Calculated properties

- LiCuInAlTe4 [I-4]: GGA-PBEsol volume per atom 29.3 Å3/atom
- CsRbN3I [P42_12]: r2SCAN meta-GGA volume per atom 28.7 Å3/atom
- Zr2Pt2GeSn [R3m]: r2SCAN meta-GGA volume per atom 20.6 Å3/atom
- MnNi3Ga2 [P-3m1]: r²SCAN+rVV10 volume per atom 11.9 Å3/atom
- indium orthovanadate [F-43m]: GGA-PBEsol volume per atom 26.3 Å3/atom [measured: InVO4 (Cmcm): volume 13.53 Å³/atom (diffraction)]
- NbAg4 [I4/m]: BEEF-vdW volume per atom 18.2 Å3/atom
- Ti3Nb2Pd [P4/mmm]: vdW-DF3-opt2 volume per atom 16.5 Å3/atom
- HgCd3S2Se2 [Pmm2]: GGA-PBEsol volume per atom 26.5 Å3/atom
- Li2TaNbO6 [R3]: GGA-PBEsol volume per atom 10.5 Å3/atom
- AgVO3 [R-3]: GGA-PBEsol volume per atom 11.6 Å3/atom [measured: AgVO3 (C2/c): volume 14.08 Å³/atom (diffraction)]
- SrCaNI [P-3m1], -1.5% biaxial strain in the (0001) plane: r²SCAN+SOC volume per atom 24.3 Å3/atom
- Al3BAs2P2 [Fmm2]: r2SCAN meta-GGA volume per atom 19.2 Å3/atom
- MgCdHgSe3 [P3m1]: PET-OMat-S (machine-learned potential) volume per atom 29.2 Å3/atom
- Y6P3Te2S [C2/m]: optB88-vdW volume per atom 24.7 Å3/atom
- AgGeSb [P63mc]: r²SCAN+SOC volume per atom 23.5 Å3/atom
- Ba2SrO3 [Cmcm], at 4.5 GPa: TM volume per atom 18.2 Å3/atom